[rev-vdW-DF2] InAlNBr in R3m, rhombohedral, lattice fixed to that of NaAlNBr: mean NN distance = 2.161 Å, average In-site bond length (3 nearest neighbors) = 2.290 Å
[r2SCAN meta-GGA] Cd2Sn2S3Te in Pmmm, orthorhombic: density of states within about 0.2 eV of the Fermi energy = 0.155 states/eV per atom
[MACE-MPA-0 (machine-learned potential)] SnLa2TiO6 in R-3, rhombohedral: formation energy = -2.95 eV/atom
[DFT (PBE)] MnP-type nickel monogermanide: formation energy = -0.31 eV/atom
[r2SCAN meta-GGA] In6PAs5 in Cm: calculated band gap = 0.22 eV
[DFT (PBEsol)] AsB3O6 in C2, +1% uniaxial strain along [001]: effective mass of electrons = 1.41 m0
[DFT (PBE)] VWN2Se2 in P4/mmm, tetragonal, +3% biaxial strain parallel to (001), zero out-of-plane strain: net magnetization = 0.23 μ_B/atom
[DFT (PBE)] InAgTi2O6 in I-42m, tetragonal: effective mass of electrons = 0.38 m0
[r2SCAN meta-GGA] W2Mn3Si in P63/mmc, spins ferromagnetic: density of states within about 0.4 eV of the Fermi energy = 0.700 states/eV per atom, spin polarisation near the Fermi level = 48.00 %, largest atomic spin magnetic moment = 1.751 Bohr magnetons
[MACE-MPA-0+D3(BJ) (machine-learned potential)] wurtzite cadmium monosulfide (remark: without LO-TO splitting): top zone-centre optical mode = 289 cm⁻¹; vs measured: CdS (F-43m): highest zone-centre phonon = 246 cm⁻¹ (film, 4.1 nm, 100 K, in situ resonant Raman)
[r²SCAN+D3(BJ)] germanium carbide (GeC) in P6_3/mmc, hexagonal (remark: without LO-TO splitting): top zone-centre optical mode = 869 cm⁻¹
[DFT (PBEsol)] Cu5NiSn2 in Amm2, orthorhombic, at 10 gigapascals: maximum distance from Cu to its first-shell neighbors = 2.828 Å, volumetric strain = -6.026 %
[DFT (PBE)] GeTeO4 in Cmmm, at 20 GPa: volume = 11.4 Å³/atom
[DFT (PBEsol)] Ta5TiC6 in Cmmm, orthorhombic, uniaxial [100] strain of -0.75% (remark: doubtful): density of states within about 0.4 eV of the Fermi energy = 0.302 states/eV per atom
[DFT (PBE)] IrCo3Si4 in Pm, monoclinic: net magnetization = 0.06 μ_B/atom
[PW91] HfSiC2 in R3m, rhombohedral: calculated band gap = 1.24 eV
[DFT (PBEsol)] Fe2Ni3 in R-3m, rhombohedral (remark: doubtful): net magnetization = 1.35 μ_B/atom; vs measured: Fe0.4Ni0.6 (alloy, Fm-3m): saturation moment per atom = 1.45 μB
[DFT (PBE)] cubic lanthanum aluminium oxide, uniaxial [110] strain of -1.5% (remark: doubtful): direction-averaged hole mass m_h (harmonic mean) = 0.919 m0
[DFT (PBEsol)] Cs in Im-3m: C44 = 1.46 GPa, Poisson's ratio (Hill) = 0.350; vs measured: C44 = 1.48 GPa (bcc, single crystal, 78 K), Poisson's ratio = 0.295 (bcc, 298 K)
[vdW-DF] CoCu in P-6m2, hexagonal: density of states within about 0.2 eV of the Fermi energy = 0.994 states/eV per atom, Fermi-surface average of v_F = 3.253 10⁵ m/s, spin polarisation near the Fermi level = -66.69 %, largest atomic spin magnetic moment = 1.583 Bohr magnetons
[r2SCAN meta-GGA] manganous oxide (MnO) in I-4m2, tetragonal, (001) in-plane biaxial strain of +1.5%: net magnetization = 0.00 μ_B/atom
[vdW-DF-C09] cubic monostrontium ruthenate in Pm-3m, cubic (remark: doubtful): formation energy = -2.09 eV/atom
[DFT (PBEsol)] HfTaN2 in P-3m1, trigonal (remark: doubtful): bare c-axis plasma frequency ω_p,c = 3.872 eV
[DFT (PBEsol)] InNbC2 in P6_3mc, hexagonal, (0001) in-plane biaxial strain of -3%: a = 3.456 Å, c lattice constant = 11.31 Å, volumetric mass density = 6.583 g/cm³, mean NN distance = 2.033 Å, minimum distance from In to its nearest neighbors = 2.163 Å, maximum distance from In to its first-shell neighbors = 2.277 Å